First-principles data

ordered Zn0.5Cd0.5TiO3 in R3, neutral Zn vacancy (V_{Zn}), supercell of 40 atoms by r2SCAN+D3(BJ)-ATM → total spin magnetic moment of the cell 2 μB, maximum local spin moment 0.139 μB
YScInN3 in I4mm, C substituting for N (C_{N}) (next to 4 In, 1 Sc and 1 Y), 1 in every 15 substituted by r2SCAN+D3(BJ) → substitutional energy 3.44 eV
MnCl3 in P3212 by rVV10 (remark: not the ground state) → lattice parameter a 6.090 angstrom, unit-cell parameter c 17.30 angstrom, ρ 2.892 g/cm³, average nearest-neighbor distance 2.302 angstrom, average interlayer spacing 5.766 angstrom
rhombohedral NaNbO3(11-20) slab in R3c, 11.0 Å thick layer by GGA-PBE (remark: doubtful: it includes the strain energy of another functional's geometry) → specific surface energy 0.76 J/m^2
Li2HfN2(10-11) slab in P-3m1, 10.0 Å thick layer by PW91 → specific surface energy 2.27 J/m^2
Si3C(11-20) slab in R3m, 6.6 Å thick layer by GGA-PBEsol → density of states within about 0.2 eV of the Fermi energy 0.342 states/eV per atom
hcp Pd, neutral single vacancy (V_{Pd}), supercell of 36 atoms by GGA-PBEsol → average outward movement of the atoms coordinating the defect site -0.047 angstrom, displacement d_max of the most displaced host atom 0.053 angstrom
3R-WS2, two-dimensional (2D) nanosheet, 2-layer by DFT-LDA → computed band gap 1.31 eV; vs measured: WS2 (R3m): optical gap 2.02 eV (film, 1 layer, photoluminescence band centre)
V2CSi(11-20) slab in R-3m, 4.3 Å thick layer by PET-OMAD-S (machine-learned potential) → specific surface energy 2.66 J/m^2
Cu2GeSe3(010) slab in Cc, 17.6 Å thick layer by GGA-PBEsol → average nearest-neighbor distance 2.371 angstrom, film thickness (nucleus to nucleus) 16.21 angstrom, min. internuclear distance 2.327 angstrom
ordered Cs0.5K0.5Br0.5I0.5 in Pmm2, neutral Br vacancy (V_{Br}), biaxial ε∥ = +1%, (100) plane in the ordered lattice's basis, cell size 32 atoms by GGA-PBEsol → average outward movement of the atoms coordinating the defect site 0.115 angstrom, displacement d_max of the most displaced host atom 0.613 angstrom
ordered CrMo0.5W0.5N2 in Fmm2 by LAK (remark: doubtful) → density of states within about 0.4 eV of the Fermi energy 0.673 states/eV per atom
ordered Ge0.4Si0.6 in Cm, neutral Ge vacancy (V_{Ge}) (next to 4 Si), supercell of 30 atoms by GGA-PBEsol → average outward movement of the atoms coordinating the defect site -0.291 angstrom, displacement d_max of the most displaced host atom 0.331 angstrom
Li3Au(110) slab in Fm-3m, 13.2 Å thick layer by GGA-PBEsol → work function 3.17 eV
CoCuAl(110) slab in F-43m, 9.7 Å thick layer by GGA-PBE → magnetic moment per atom 0.14 Bohr magnetons per atom
Ni2Ge(010) slab in Pnma, 3.8 Å thick layer by GGA-PBE → density of states within about 0.2 eV of the Fermi energy 1.154 states/eV per atom
CdI2, S substituting for I (S_{I}) in a sheet, +1% in-plane biaxial strain, 7.14% S doping by GGA-PBEsol → ionization energy 6.33 eV
HfTaCrN3(010) slab in Imm2, 4.4 Å thick layer by GGA-PBEsol → average nearest-neighbor distance 2.104 angstrom, film thickness (nucleus to nucleus) 2.840 angstrom, min. internuclear distance 2.062 angstrom
NaLaZn4P4 in P2/m by GGA-PBEsol → ρ 4.768 g/cm³, average nearest-neighbor distance 2.509 angstrom, lattice parameter a 6.867 angstrom, length of lattice vector b 4.018 angstrom, unit-cell parameter c 6.908 angstrom, angle β between the conventional lattice vectors a and c 90.15 deg
GaInAsBi in P3m1 by GGA-PBEsol → atomic volume 30.5 Å³/atom
Sn3Si5GeC9 in P31m by TPSS → hole conductivity effective mass (directional harmonic mean) 0.465 m₀
ScGa3O6 in R3 by SevenNet-0 (machine-learned potential) → Hill shear modulus 72.56 GPa, E_VRH 193.1 GPa, single-crystal elastic constant C11 319.4 GPa, single-crystal elastic constant C12 162.9 GPa, single-crystal elastic constant C13 120.5 GPa, single-crystal elastic constant C33 279.4 GPa
BiSbSeTe2 in R3m, two-dimensional (2D) nanosheet, 2-layer by RPBE+D3 (remark: doubtful) → ionization energy 4.95 eV
ordered CuIn0.5Al0.5O2 in R-3m, neutral Cu vacancy (V_{Cu}), 32-atom cell, μi = μi(pure element) by GGA-PBE → defect formation energy 1.02 eV
α-Zr(11-20) slab in P63/mmc, 9.6 Å thick layer by r²SCAN → average nearest-neighbor distance 3.060 angstrom, film thickness (nucleus to nucleus) 7.835 angstrom, min. internuclear distance 3.036 angstrom
LaAu3, (0001) surface slab, thickness ≈ 7 Å, Li substituted for the outermost La by GGA-PBEsol → average nearest-neighbor distance 2.826 angstrom, vertical distance between the top and bottom atoms 4.467 angstrom, separation between a replacement atom and the closest atom in the rest of the thin film 2.766 angstrom
ordered MgSn0.5Si0.5N2 in P21 by GGA-PBE → ρ 4.203 g/cm³, average nearest-neighbor distance 1.914 angstrom, lattice parameter a 5.669 angstrom, length of lattice vector b 5.186 angstrom, unit-cell parameter c 6.758 angstrom, angle β between the conventional lattice vectors a and c 90.38 deg
hcp Pb in P63/mmc, (0001) surface, 5.8 Å film by WC → density of states within about 0.2 eV of the Fermi energy 0.479 states/eV per atom
α-Sr(001) slab, 9.0 Å thick layer by r2SCAN+D3(BJ) (remark: doubtful: the k-mesh, or the interpolation on it, may be too coarse) → work function 2.46 eV; vs measured: Sr (Fm-3m): work function 2.59 eV (experimental value quoted from Michaelson's 1977 compilation)
ordered In0.75Ga0.25Se0.5S0.5 in P3m1, Cd substituting for Ga (Cd_{Ga}), -3% (0001) epitaxial strain, dopant fraction 1/4 by MACE-MPA-0+D3(BJ) (machine-learned potential) → substitutional energy 1.07 eV
ordered Cs0.5Rb0.5H(11-20) slab in R-3m, 10.7 Å thick layer by GGA-PBEsol → specific surface energy 0.24 J/m^2
La2YScO6 in Pm by GGA-PBEsol → computed band gap 3.41 eV